First-principles data

cubic Mo<sub>2</sub>Be<sub>3</sub>Si (311) surface (space group P4<sub>3</sub>32) / r2SCAN meta-GGA / surface energy: 2.7 J/m²
inverse perovskite Ca<sub>3</sub>SnO (110) surface / r2SCAN meta-GGA / ionization potential: 1.9 eV
monoclinic LiP<sub>3</sub>H<sub>2</sub> (space group P2<sub>1</sub>/c) / r2SCAN meta-GGA / volume: 18 Å³ per atom
Ti13O15 (space group Pm-3n) / r2SCAN meta-GGA / shear modulus: 116 GPa / Young's modulus: 295 GPa
CsAgSn15Te15 (space group P1) / r²SCAN+rVV10 / net magnetic moment: 0.0 μB per atom
LiAl7O2N6 (space group Pbam) / r2SCAN meta-GGA / bulk modulus: 172 GPa
CuTcO4 (space group Pbcn) / r²SCAN+U+rVV10 / formation energy: -1.3 eV per atom
tetragonal Y<sub>3</sub>Be<sub>2</sub>P<sub>4</sub>N<sub>11</sub> (space group P4bm) / PBE0 / net magnetic moment: 0.0 μB per atom
Ba2ZnSe3 (space group Pnma) / r²SCAN+rVV10 / net magnetic moment: 0.0 μB per atom
hexagonal rhodium monotelluride (10-11) surface (space group P6<sub>3</sub>/mmc) / r2SCAN meta-GGA / surface energy: 0.4 J/m²
monoclinic MoSi<sub>2</sub>O<sub>7</sub> (010) surface (space group P2/c) / r²SCAN+U+rVV10 / ionization potential: 8.7 eV
orthorhombic Ta<sub>2</sub>AuB (space group Cmcm) / r2SCAN meta-GGA / energy above competing phases: 75 meV/atom / states at Fermi level: 0.48 per eV per atom
monoclinic FeAl<sub>8</sub>Mo<sub>7</sub>O<sub>24</sub> (space group Pm) / r²SCAN+U (remark: the magnetic order is undecided) / net magnetic moment: 0.2 μB per atom
ScHf5O11(OH) (space group P21/c) / r2SCAN meta-GGA / formation energy: -3.6 eV per atom
monoclinic In<sub>5</sub>Ga<sub>2</sub>N<sub>7</sub> (space group P2<sub>1</sub>) / DD-RSH-CAM with spin-orbit coupling / calculated band gap: 1.2 eV
tetragonal Ta<sub>2</sub>Ru<sub>3</sub>Cd<sub>2</sub> (001) surface (space group I4/mmm) / r2SCAN meta-GGA / work function: 3.2 eV
rock-salt YP (space group Fm-3m) / r2SCAN meta-GGA / volume: 23 Å³ per atom [measured: volume = 22.69 Å³/atom (diffraction)]
hexagonal Li<sub>2</sub>Ga (space group P6/mmm) / r2SCAN meta-GGA / bulk modulus: 36 GPa
LaReBeB3 (space group Pbam), (110) surface / r2SCAN meta-GGA / surface energy: 2.0 J/m²
tetragonal Zr<sub>3</sub>Ti<sub>3</sub>Pd<sub>16</sub>Al<sub>7</sub> (space group P4/mmm) / r2SCAN meta-GGA / volume: 16 Å³ per atom
orthorhombic Sc<sub>2</sub>CuSi (space group Amm2), compare: mixture / DFT (PBEsol) / volume in PBEsol: 17.73 Å³ per atom / formation energy in PBEsol: -0.578 eV per atom
trigonal Cu<sub>3</sub>In<sub>5</sub>Sn (space group P3m1) / r2SCAN meta-GGA / volume: 21 Å³ per atom
Co4Sb9As3 (space group R-3) / r²SCAN+rVV10 / bulk modulus: 102 GPa
tetragonal Pt<sub>4</sub>Sn (space group P4/m) / r2SCAN meta-GGA / formation energy: -0.3 eV per atom
orthorhombic FeAlSi (space group Fdd2), elements: metals / r2SCAN meta-GGA / energy of the cheapest swap of two unlike atoms: 0.18 eV
monoclinic LaAcGaN<sub>3</sub> (space group C2/c) / r²SCAN+rVV10 / volume: 16 Å³ per atom
orthorhombic ordered Ba<sub>0.75</sub>Ca<sub>0.25</sub>O (space group Amm2) / r2SCAN meta-GGA / volume: 20 Å³ per atom
hexagonal LiPb<sub>3</sub>SiSe<sub>4</sub>Cl<sub>3</sub> (space group P6<sub>3</sub>) / HSE06 hybrid DFT / formation energy: -1.0 eV per atom
trigonal Tl<sub>23</sub>Hg(P<sub>2</sub>O<sub>7</sub>)<sub>6</sub> (space group P3) / HSE06 hybrid DFT / calculated band gap: 1.4 eV
monoclinic La<sub>3</sub>N<sub>4</sub>H<sub>3</sub> (space group P2) / r2SCAN meta-GGA / formation energy: -1.1 eV per atom
Na2TiO3 (space group Cmc21) / r2SCAN meta-GGA / bulk modulus: 45 GPa
RbTaNb₁₂O₃₃ (space group Pmmm) / r2SCAN meta-GGA / formation energy: -2.9 eV per atom